rev-vdW-DF2 run on SnB2TiO6 [#148], ε_biax = +1.6% in the (11-20) plane, all other strains zero finished: calculated band gap Eg = 2.05 eV
r2SCAN run on Cs2H6GeO6 [#148] finished: shear modulus (VRH average) = 6.13 GPa, Hill-averaged Young's modulus = 16.58 GPa, second-order elastic constant C11 = 37.59 GPa, second-order elastic constant C12 = 20.06 GPa, second-order elastic constant C13 = 15.74 GPa
PET-OMat-S (machine-learned potential) run on Hf3SnO8 [#121], (001) in-plane biaxial strain of +3.6% finished: average volume per atom = 12.0 Å3/atom
SevenNet-0 (machine-learned potential) run on Fe2Pd3Ag [P4/mmm] finished: average volume per atom = 14.7 Å3/atom
r2SCAN run on LT-TiPtGe, (001) in-plane biaxial strain of -1.6% (remark: without LO-TO splitting) finished: highest optical phonon frequency at Γ = 258 1/cm
PET-MAD-S 1.6 (machine-learned potential) run on Al6P3As2Sb [#156] finished: lowest Γ-point phonon frequency excluding acoustic modes (imaginary reported as negative) = 45.33 1/cm, κl,avg (300 K) = 31.50 W m-1 K-1, lattice contribution to the thermal conductivity normal to the c axis at 300 K = 39.81 W m-1 K-1, lattice thermal conductivity in the c direction at 300 K = 14.88 W m-1 K-1, average κL at 300 K (isotopically pure) = 31.65 W m-1 K-1
PBEsol run on Sr2Ge [#225], uniaxial strain ε = -1% along [111] finished: average volume per atom = 36.0 Å3/atom; vs experiment: unstrained Sr2Ge (Pnma): volume 33.67 Å³/atom (diffraction)
rMS-RPBEl run on NbTe [#194] finished: calculated band gap Eg = 0.00 eV
LC-ωPBE run on CsRbHCl [#160], (0001) in-plane biaxial strain of +0.8% finished: lowest Γ-point phonon frequency excluding acoustic modes (imaginary reported as negative) = 48.54 1/cm
r2SCAN+D3(BJ) run on Rb2NaRhI6 [#164] (remark: doubtful) finished: electron band mass = 0.77 m_0
r2SCAN run on TiRuPdPt [#47] finished: λep = 0.428, electronic mean free path ℓ at 300 K = 5.014 nm
WC run on AgCuF6 [#149] (remark: doubtful: a missing or small moment may come from starting with too little spin, or none) finished: maximum spin magnetic moment on a single atom = 0.000 μ_B
MS2 run on half-Heusler TaPtGa finished: electron band mass = 0.19 m_0
r2SCAN run on MgYNO [#26] finished: electron band mass = 0.32 m_0
LAK run on infinite-layer SrCuO2, uniaxial strain ε = +2.4% along [110] finished: average volume per atom = 13.8 Å3/atom
PET-OMat-S (machine-learned potential) run on Ir5RhSi4 [C2/m], +1.2% biaxial strain in the (001) plane (remark: without LO-TO splitting) finished: highest optical phonon frequency at Γ = 451 1/cm